Computed values

AgCs2F6Rb in Fm-3m, neutral V(Ag), 40-atom supercell, elemental reference states | r²SCAN (remark: doubtful: it includes the strain energy of another functional's geometry) | defect formation energy 5.76 eV
NbWCN in P3m1, Ti substituting for Nb (site 3 of 3), 16.7% Ti | PBE | lattice constant a 2.960 Å | lattice constant c 17.15 Å | mean distance from the doped site to its 6 nearest neighbours 2.236 Å | change in volume per atom -0.605 %
CuORb in I4/mmm | PBE0 | theoretical widest gap near the Fermi level 3.548 eV | theoretical gap between filled and empty levels 3.548 eV
gray arsenic, two-dimensional crystal, number of layers: 3 | PET-OMat-S+D3(BJ) (machine-learned potential) | cleavage energy 0.83 J/m²
nickel(II) sulfide (NiS) in Fm-3m, (001) facet, film 11.6 angstroms in thickness | PBE | theoretical band gap 0.00 eV [measured: bulk NiS (hexagonal NiAs-type, low-temperature phase, P63/mmc): band gap = 0.15 eV (single crystal, optical reflectivity)]
Al4C5HfZr in Cm, Si(Al) (site 2 of 4), site fraction 1/12 | PBE | substitution energy -1.01 eV
Al4CuPt in R-3m, (11-20) facet, film 6.2 angstroms in thickness | PBEsol | surface energy 1.50 J/m²
cubic sodium thioantimonate, (001) facet, film 7.1 angstroms in thickness | SevenNet-l3i5+D3(BJ) (machine-learned potential) | surface energy 0.40 J/m²
ordered BaHf0.5Zr0.5O3 in P4/mmm, neutral V(O) (next to 1 Hf and 1 Zr), 30-atom supercell, elemental reference states | SevenNet-0 (machine-learned potential) | defect formation energy 6.77 eV
PtPdSi2 in Pmn21, (010) surface, 5.5 Å film | r²SCAN | surface energy 1.64 J/m²
AgAl2Co in P4mm | PBEsol | net moment 0.19 μB per atom
indium monotelluride (InTe), Pb(In) in a sheet, Pb doping level: 5.56% | HSE06 | ionization potential 4.68 eV
β-NaFeO2-type zinc germanium nitride, (010) facet, film 6.5 angstroms in thickness | PBE | electron affinity 4.41 eV
CdPbTe2 in R-3m | PET-MAD-S 1.6 (machine-learned potential) | lowest optical phonon at the zone centre (negative if imaginary) 30.30 cm⁻¹
Hf8N5 in P-4m2, neutral V(Hf) (site 4 of 4), N-rich limit, 26-atom supercell | r²SCAN | defect formation energy 0.98 eV
Zr2Ti3 in Cm, Ta substituting for Ti (site 2 of 6), 1 in 18 | r²SCAN (remark: doubtful: it includes the strain energy of another functional's geometry) | substitution energy 0.28 eV
CdMgO3Zn in P3m1, N(O) (next to 3 Cd and 3 Zn), site fraction 1/12 | PBEsol (remark: doubtful: the moment doesn't fit the electron count, so bands are partly filled on this k-mesh) | net spin moment of the cell 0.887 μB | largest spin moment on one atom 0.311 μB
HfPdBi in I4mm, (110) surface, 11.9 Å film | rev-vdW-DF2 | surface energy 1.20 J/m²
Cu3SbSe4 in I-42m, (100) facet, film 14.1 angstroms in thickness | WC (remark: doubtful: the cell's symmetry or starting geometry may have kept it from a lower structure) | work function 5.34 eV
PtS4Sn in P2/m, neutral S(Pt), 24-atom supercell at -2.25% equibiaxial strain in (001) ({10-10} in the parent's Miller-Bravais indices), pure elements as reservoirs | PBE+D3(BJ) | defect formation energy 2.10 eV
Y2TaNbO8 in C2, neutral O interstitial, 24-atom cell, from the pure elements | PBEsol | defect formation energy 1.27 eV
trinickel silicide (Ni3Si) in R-3m, Au(Ni), 16.7% Au-doped, under +1.2% (111) epitaxial strain | PBEsol | lattice constant a 4.952 Å | lattice constant c 6.342 Å | mean distance from the doped site to its 12 nearest neighbours 2.528 Å | change in volume per atom 6.576 %
BiSb3Se3Te3 in Cm, neutral V(Sb) (site 1 of 3), 30-atom supercell, elemental reference states | PBE+D3(BJ) | defect formation energy 1.79 eV
titanium aluminide (TiAl) in P4/nmm, (100) facet, film 5.6 angstroms in thickness | vdW-DF-cx | work function 3.27 eV